Computed values

Formula  Symmetry  Case  Method  Remark  Calculated bandgap energy [eV]  experiment
CsIO3  R3m  on the r2SCAN structure  evGW0  -  5.77  band gap 4.2 eV (powder)
normal spinel Al$_{2}$MgO$_{4}$  -  r2SCAN-optimized structure  CAM-B3LYP  -  10.57  -
CaSnO3  Pnma  -  B3LYP  -  4.22  band gap 4.4 eV (orthorhombic perovskite)
α-GeSe  Pnma  -  DFT-HSE06  -  1.37  band gap 1.1 eV (orthorhombic distorted rocksalt)
triclinic Cs$_{2}$In$_{2}$O$_{16}$Te$_{6}$  P-1  r2SCAN-optimized structure  G0W0 from r²SCAN  -  5.23  -
trigonal Cr$_{2}$N  P-31m  -  DFT-r2SCAN  -  0.00  band gap 0 eV (metallic, no gap)
orthorhombic Bi$_{2}$O$_{5}$Sr$_{2}$  Pnma  -  rVV10  -  2.15  -
trigonal Bi$_{4}$GeTe$_{7}$  P-3m1  -  DFT-PBE  -  0.68  band gap 0.21 eV (electrical resistivity)
galena (PbS)  Fm-3m  on the r2SCAN+rVV10 structure  G0W0 from PBE  -  0.78  band gap 0.4 eV (298 K)
hexagonal InGaO3  P63/mmc  on the r2SCAN structure  DD-r²SCANH with spin-orbit coupling  -  4.34  InGaO3 (β-Ga2O3 type, C2/m): band gap 3.3 eV (approximate)
orthorhombic O$_{6}$SrTa$_{2}$  Pnma  r2SCAN-optimized structure  r²SCANh  -  4.66  band gap 4.4 eV (orthorhombic)
α-LiO$_{4}$PZn  -  -  HSE06+D3  -  6.40  -
trigonal Mn$_{4}$Nb$_{2}$O$_{9}$  P-3c1  -  DFT-HSE06  -  3.64  -
trigonal Te  P3121  on the r2SCAN+rVV10 structure  DFT-HSE06  -  0.57  band gap 0.33 eV (0 K)
cubic Fe$_{5}$O$_{12}$Tb$_{3}$  Ia-3d  -  DFT-r2SCAN  4f levels left out  1.48  -
orthorhombic N$_{8}$Si$_{5}$Sr$_{2}$  Pmn2$_{1}$  -  PBE0  -  5.22  optical gap 4.4 eV (approximate, reflection spectrum)
triclinic InP$_{2}$Se$_{6}$Tl  P-1  -  rVV10  -  1.05  -
1T-Te$_{2}$Ti  P-3m1  -  B3LYP  it relaxed far from the starting structure  0.00  band gap 0 eV (metallic, no gap)
chernovite-(Y) (AsO$_{4}$Y)  -  r2SCAN-optimized structure  evGW0  -  7.56  -
orthorhombic AuCdCsS$_{2}$  Cmme  structure relaxed with r2SCAN+rVV10  CAM-B3LYP  -  5.75  AuCdCsS2 (phase not stated): band gap 3.0 eV
melilite-type CdGe$_{2}$OS$_{6}$Sr$_{2}$  -  r2SCAN-optimized structure  evGW0  -  4.58  band gap 3.13 eV (powder, 295 K, diffuse reflectance)
alpha-B$_{3}$BiO$_{6}$  C2  -  rev-vdW-DF2  -  3.74  band gap 4.55 eV (single crystal)
scheelite-type BaMoO$_{4}$  -  r2SCAN-optimized structure  evGW0  -  6.97  optical gap 4.47 eV (scheelite, powder, ball-milled 30 min at 850 rpm, crystallite size 27 nm, UV-Vis absorption)
monoclinic BaO$_{9}$Te$_{4}$  C2/c  -  HSE06+D3  -  4.27  -